According to PBE0, Rb2NaInI4 (P2/m) (-1.5% biaxial strain in the (100) plane) has a calculated minimum direct energy gap of 4.246 eV.

According to DFT-PBEsol, In3BP3Sb (No. 38) has a calculated minimum direct energy gap of 0.298 eV.

At the GAM level, MoMgO4 (No. 14) shows a calculated minimum direct energy gap of 4.329 eV. Measurements on MoMgO4 (C2/m) find a band gap of 4.97 eV (single crystal, optical absorption edge).

At the B3LYP level, SnS (P3m1) shows a calculated minimum direct energy gap of 2.359 eV. When SnS (orthorhombic layered, Pnma) is measured, the smallest direct gap is 1.33 eV (single crystal, 300 K, spectroscopic ellipsometry).

According to DD-RSH-CAM, TiAg2Cs2Te4 (No. 21) has a calculated minimum direct energy gap of 2.588 eV.

According to DFT-r2SCAN, Al2In2P3As (No. 156) (in the unit cell of Ga2Al2P3As) has a calculated minimum direct energy gap of 1.878 eV.

At the DFT-r2SCAN level, RbScO2 (I-42d) (at 3 GPa) shows a calculated minimum direct energy gap of 4.464 eV.

According to r2SCAN+rVV10, BS (No. 164) has a calculated minimum direct energy gap of 3.446 eV.

According to DFT-r2SCAN, Li2RbSb (No. 38) has a calculated minimum direct energy gap of 1.005 eV.

At the DFT-HSE06 level, Cd3SSe2 (No. 71) shows a calculated minimum direct energy gap of 0.424 eV.

According to DFT (LDA), ordered Ge0.75Si0.25 (No. 115) (P = 8 GPa) has a calculated minimum direct energy gap of 0.492 eV.

According to DFT-HSE06, ZnAg2SiS2Se2 (No. 42) (in the unit cell of Ag2ZnGeS2Se2) has a calculated minimum direct energy gap of 1.683 eV.

According to RS-DDH, Lu2C3N6 (No. 167) (uniaxial strain ε = +1.6% along [1-100]) has a calculated minimum direct energy gap of 6.412 eV.

At the DFT-HSE06 level, NiBaO2 (No. 63) (strained +1.2% in shear between [001] and [010]) shows a calculated minimum direct energy gap of 2.827 eV, an energy relative to the unstrained structure of 0.178 meV per atom and a τ_shear of 0.300 GPa.

At the DD-PBE0 level, TiZr2HfO8 (No. 65) shows a calculated minimum direct energy gap of 4.247 eV.

According to DFT-HSE06, Rb2BaThSe4 (P2/m) has a calculated minimum direct energy gap of 2.761 eV.